Simulation summary

Boltzmann equation in r²SCAN predicts that B1 Mo1 O3 in R-3c (temperature: 300) (remark: without scattering by spins) has a r2SCAN direction-averaged lattice thermal conductivity κL at room temperature of 33.0 W/(m·K), a worst-direction phonon thermal conductivity kph at room temperature (Boltzmann transport, r2SCAN) of 30.61 W/(m·K) and a max-to-min anisotropy ratio of the phonon thermal conductivity at room temperature from r²SCAN BTE calculations of 1.12.

r²SCAN+rVV10 predicts that KCd6ScTe8 in P-3m1 has an E_f of -0.7 eV per atom.

r²SCAN predicts that CdZn2Ge3As2P4 in Fdd2 has an E_f of -0.2 eV per atom.

r²SCAN+U gives B4 Cr1 N1 O6 in P63/m a bulk modulus B of 160 GPa.

r²SCAN+rVV10 predicts that BaCdPbP2 in R-3m (temperature: 300) has a r2SCAN BTE lattice thermal conductivity along c at room temperature of 1.29 W/(m·K).

HSE06 gives C4 Mg1 Si4 in R-3m a net magnetic moment μ of 0.0 μ_B/atom.

r²SCAN predicts that Cu1 Dy1 Ni1 Si2 in P4/nmm has an E_f of -0.8 eV per atom.

r²SCAN gives Li3 Mn5 Te8 in P-4m2 an E_f of -0.6 eV per atom.

Boltzmann equation in r²SCAN predicts that Al1 Li1 N28 Si13 W7 in R3 (temperature: 300) has a mean relative phonon linewidth at room temperature (BTE, r2SCAN) of 0.45 %.

r²SCAN predicts that B4 Co1 Sc1 in Cmmm has a theoretical density of 4.76 g cm⁻³, an energy above the lowest-energy combination of other phases of -38 meV atom⁻¹, a cohesive energy per atom of 6.24 eV per atom and a density of states at the Fermi level of 0.26 per eV per atom.

r²SCANh predicts that Au4 O8 Si1 in P-4m2 has a calculated minimum vertical gap between the valence and conduction bands of 1.69 eV, a bandgap calculated with spin–orbit coupling (SOC) of 1.73 eV, a theoretical density of 8.72 g cm⁻³ and an energy above the lowest-energy combination of other phases of 194 meV atom⁻¹.

a thermal average over PBEsol's bands (fitted to HSE06's) predicts that Cd2 Cs1 Mg1 Pr1 S5 in P3m1 (carriers: electrons) has a m*_cond (electrons, HSE06 bands) of 0.277 m_0.

r²SCAN+U gives alpha-oxovanadium(IV) sulfate a calculated minimum vertical gap between the valence and conduction bands of 2.04 eV.

r²SCAN+rVV10 gives scandium monotelluride (ScTe) in P-6m2 a cell volume per atom of 25 Å³/atom. Experiment gives ScTe (P63/mmc) a volume of 24.71 Å³/atom (293 K, diffraction).

HSE06 predicts that Gd3 P1 Se3 in Pm-3m has a calculated energy band gap of 0.7 eV.

r²SCAN+rVV10 predicts that GaSbSe in P-3m1 has a theoretical density of 5.29 g cm⁻³, an energy above the lowest-energy combination of other phases of 58 meV atom⁻¹ and a cohesive energy per atom of 3.24 eV per atom.

HSE06 gives monocalcium gallate (CaGa2O4) in P21/c a calculated energy band gap of 4.9 eV.

r²SCAN+U predicts that Ag1 Mg2 O12 Pb2 V3 in I41/acd (temperature: 300) has a 4-phonon to total scattering rate ratio τ_4ph⁻¹/τ_tot⁻¹ for heat-carrying modes (phonon BTE, r2SCAN+U, 300 K) of 16.4 % and a r2SCAN+U BTE phonon MFP at 50% thermal conductivity accumulation at room temperature of 2.7 nm.

r²SCAN, from the Fermi surface predicts that Ge1 N1 Ti2 in P63/mmc has an average Drude plasma frequency of 5.24 eV.

PBEsol gives the (210) surface of NiBeSi in Pnma (no spin) an E_surf of 1.5 J/m^2.

r²SCAN predicts that the (013) surface of Ga2 Ge2 Ir2 Ru1 Zn1 in Pnna (remark: perhaps lowered by a distortion) has an E_surf of 1.6 J/m^2.

r²SCAN predicts that Co2 Ni1 Pt1 in Cmcm has a site magnetic moment (max.) of 2.14 Bohr magnetons, a Js of 1.27 T, a Fermi-level spin polarization magnitude of 58 % and a lowest energy among non-FM spin configurations, referenced to FM of 102 meV per magnetic atom.

HSE06 predicts that CaNbO3 in Pnma has a cell volume per atom of 12 Å³/atom.

r²SCAN predicts that Ca1 Cs2 O2 in Pna21 has an E_f of -1.8 eV per atom.

G₀W₀@r²SCAN predicts that In1 S3 Sb1 in Pnma (start: r²SCAN, carriers: electrons) has an electron effective mass m* from single-shot GW along the axis of smallest mass of 0.21 m_0, a maximum eigenvalue of the G0W0 electron effective mass tensor of 1.92 m_0, an assured electron DOS mass mde from one-shot GW of 0.91 m_0, an n-type Fermi surface complexity factor Nv*K* from G0W0 of 2.7 and an assured Fermi surface complexity factor for electrons from G0W0 of 2.7.

HSE06 predicts that Ca2 Ni1 O6 Pd1 in C2/m (temperature: 300) has a phonon thermal conductivity along c at room temperature from Boltzmann transport calculations with the HSE06 hybrid functional of 19.31 W/(m·K).

HSE06 predicts that Ba2 Cs1 O8 Tl1 V2 in P3 has a calculated energy band gap of 4.7 eV.

r²SCAN+U predicts that SrMn(CO3)2 in R-3 has a cell volume per atom of 12 Å³/atom.

r²SCAN predicts that the (001) surface of Li2 Mg1 Nb4 O8 in P2/m has an E_surf of 0.9 J/m^2.

r²SCAN+rVV10 gives Ba1 S4 Si1 Zn1 in Ama2 a net magnetic moment μ of 0.0 μ_B/atom.

strained cells' stresses (r²SCAN+rVV10) gives Ca1 Pb1 Sn1 Te3 in Imm2 (temperature: 600, bands: hse06, carriers: holes, doping: 19) a P-wave modulus (AMSET input) of 79 GPa.

HSE06 predicts that Au1 Ir1 S2 in R-3m has a net magnetic moment μ of 0.0 μ_B/atom.